Computed values

| crystal | symmetry | case | measured | method | remark | computed band gap Eg [eV] |
|---|---|---|---|---|---|---|
| Pd2SrAs2 | I4/mmm | - | band gap = 0 eV (a metal, no gap) | LAK | - | 0.00 |
| H2Sb2HfO6 | P-3m1 | at 3 GPa | - | HSE06@PBE | - | 4.80 |
| Cu2ZnAuCe4 | Pmmm | in the Ce4AuCdCu2 lattice | - | GGA-PBE | - | 0.00 |
| wurtzite cadmium(II) selenide | P6_3mc | uniaxial strain ε = -2% along [0001] | unstrained CdSe (P63mc): band gap = 1.7 eV (bulk) | WC | - | 0.53 |
| FeNbO4 | Cmmm | no spin | FeNbO4 (alloy, Pbcn): band gap = 2.08 eV (photoelectrochemical spectral response) | LDA | - | 0.00 |
| BiSbS3 | - | sheet | - | HSE | - | 1.35 |
| barium metatitanate (BaTiO3) | Amm2 | uniaxial strain ε = -1.6% along [100] | unstrained BaTiO3 (P4mm): band gap = 3.1 eV (powder, diffuse reflectance) | GGA-PBE | - | 2.46 |
| Ga2TeS | R-3m | - | - | LDA (VWN) | - | 0.00 |
| tetragonal SiS2 | I-42d | - | - | GW (G₀W₀@PBE) | - | 4.62 |
| PtVSSe3 | P3m1 | sheared by +1.5% between the [1-100] and [0001] axes | - | HSE | - | 0.00 |
| BiSbSe2Te | - | sheet, biaxial in-plane strain ε = +0.75% | - | HSE06@PBE | - | 1.31 |
| NiPtIr2Si4 | Pm | -1.6% (100) biaxial strain | - | BLYP | - | 0.00 |
| AlScYN3 | Imm2 | pressurized to 4 GPa | - | SCAN | - | 0.93 |
| Al3BSb4 | P-43m | -2% uniaxial strain along [001] | - | r2SCAN+rVV10 | doubtful: so small a gap may close between the k-points | 0.08 |
| WZr4C5 | R-3m | ε_biax = +2% in the (0001) plane, all other strains zero | - | LDA (VWN) | - | 0.00 |
| gamma-titanium monohydride | P4_2/mmc | -1.2% (001) biaxial strain | - | GGA-PBEsol | - | 0.00 |
| CdSeMoO6 | - | sheet, biaxial in-plane strain ε = +1.5% | - | rSCAN | - | 3.69 |
| CrNaSe2 | R-3m | - | - | HSE | - | 1.50 |
| AlGaCu2Te4 | I-4 | - | AlGaCu2Te4 (alloy, I-42d): band gap = 1.42 eV (nanostructure) | GGA-PBE | - | 0.51 |
| 21R-SiC | R3m | +1.6% biaxial strain in the (0001) plane, other dimensions held | unstrained SiC (21R, R3m): band gap = 2.86 eV (exciton energy gap, at 4.2 or 6 K) | vdW-DF-C09 | - | 1.72 |
| MgZn3S4 | Pm | Pm order with 33% unlike pairs | Zn0.75Mg0.25S (alloy, P63mc): band gap = 3.95 eV (film, 300 K, optical transmission) | PBE+D3(BJ) | - | 2.41 |
| Nb2FeAlBa4O12 | Amm2 | uniaxial strain ε = +1.5% along [010] | - | HSE | - | 1.91 |
| CsGaTe2 | C2/c | - | - | GGA-PBEsol | - | 1.43 |
| monoclinic NaOH | P21/m | -3% uniaxial strain along [100], other dimensions held | - | GGA-PBE | - | 2.87 |
| OsSbSe | P21/c | - | - | GGA-PBEsol | - | 1.18 |
| α-tin(II) oxide | P4/nmm | -2.25% (001) biaxial strain | unstrained SnO (P4/nmm): band gap = 0.7 eV | LDA (VWN) | - | 0.00 |
| Ba2ZrTiO6 | P4/mmm | +1% biaxial strain in the (100) plane | unstrained Ba2ZrTiO6 (alloy, Pm-3m): band gap = 3.3 eV (diffuse reflectance) | GGA-PBE | - | 2.10 |
| Hf4Pb4C5Ge3 | P3m1 | - | - | LDA | - | 0.00 |
| ruthenium diselenide (RuSe2) | Pnnm | - | RuSe2 (Pa-3): band gap = 0.76 eV (single crystal, optical absorption) | LDA | - | 0.59 |
| NbRuSr2O6 | I4/m | -1.6% (001) biaxial strain | - | GGA-PBEsol | - | 0.00 |
| Tl2ClBr | Amm2 | - | - | HSE06@PBE | - | 2.60 |
| nickel hexathiohypodiphosphate (NiPS3) | C2/m | -1% (001) biaxial strain | unstrained NiPS3 (monoclinic, C2/m): band gap = 1.6 eV (approximate) | r²SCAN | - | 1.39 |